| Compound | Symmetry | Case | Functional | Result | observed |
|---|---|---|---|---|---|
| Al8Mg3 | C2/m, no. 12 | - | r²SCAN | width of the hyperbolic region 0.00 eV; ⟨ε_2^inter⟩ (800–2500 nm) 65 | - |
| Ga2InSr2 | P4/mbm, no. 127 | - | r²SCAN | CIELAB lightness L* 79; a* -1; CIE 1976 b* coordinate 5; CIE 1976 a,b chroma 5 | - |
| Ta2VO6 | P-31m | - | r²SCAN+U | V/N 12 Å³ per atom | Ta2VO6 (P42/mnm): volume = 11.05 Å³/atom (diffraction) |
| Ga3Pd2Rh3 | Immm, no. 71 | - | r²SCAN | nearest-neighbour Pd–Ga distance 2.48 Å; nearest-neighbour Rh–Ga distance 2.54 Å | - |
| CrY2O5 | Pnma, no. 62 | - | r²SCAN+U | largest on-site spin moment (sphere-integrated) 1.57 Bohr magnetons; ΔE (lowest non-altermagnetic order minus lowest altermagnetic order) -0.5 meV per magnetic atom | - |
| FeMnMgO4 | P4122, no. 91 | - | r²SCAN+U | in-plane (ab) hole effective mass 4.2 m0; effective mass of holes in the c direction 3.1 m0 | - |
| BaCu2BiSb | P4/nmm | 121Sb Mössbauer spectrum | r²SCAN+rVV10 | Sb isomer shift relative to InSb 1.54 mm/s; signed quadrupole coupling constant (QCC) of Sb -0.69 mm/s; electric field gradient V_zz at Sb 1.57 ×10²¹ V/m²; asymmetry parameter η of the Sb EFG tensor 0.00 | - |
| Fe2TlSe2 | Cmcm, no. 63 | - | r²SCAN | average Bader volume per Tl atom 28.7 Å3; average Bader volume per Fe atom 13.0 Å3; average Bader volume per Se atom 27.2 Å3 | - |
| Na2MnRh2Se6 | C2/m | - | r²SCAN | absolute value of the nuclear quadrupole coupling constant of manganese 14.4 MHz; highest NQR transition frequency for Mn 3.84 MHz; electric field gradient V_zz at Rh 2.37 ×10²¹ V/m²; asymmetry parameter η of the Rh EFG tensor 0.50 | - |
| HgRhPu | Cmcm, no. 63 | - | r²SCAN | Bader partial charge averaged over Pu sites 1.32 e; Bader partial charge averaged over Rh sites -0.95 e; Bader partial charge averaged over Hg sites -0.37 e | - |
| La6P5Te | C2/m, no. 12 | - | r²SCAN+rVV10 | 11 component of the elastic stiffness tensor in Voigt notation 132 GPa; 12 component of the elastic stiffness tensor in Voigt notation 40.1 GPa; 13 component of the elastic stiffness tensor in Voigt notation 54.0 GPa; 22 component of the elastic stiffness tensor in Voigt notation 133 GPa; 23 component of the elastic stiffness tensor in Voigt notation 53.8 GPa; 33 component of the elastic stiffness tensor in Voigt notation 119 GPa | - |
| RuO2 | Pa-3, no. 205 | - | r²SCAN | dip position in the reflection spectrum 470 nm; reflectance at the dip 16 % | - |